Formula  Symmetry  System  Method  Volume per atom [Å^3/atom]  observed
Ag2SiSTe2  Cmc21  -  PET-OMat-S (machine-learned potential)  27.5  -
NiAs-type MgTe  P6_3/mmc  +1.5% biaxial strain in the (11-20) plane  MACE-MPA-0 (machine-learned potential)  27.1  unstrained MgTe (P63mc): volume = 32.42 Å³/atom (diffraction)
Pd2Cu2Zn  I4/mmm  -  PET-OMat-S (machine-learned potential)  13.6  -
Sn3Si5  R3m  -  MACE-MPA-0 (machine-learned potential)  25.7  -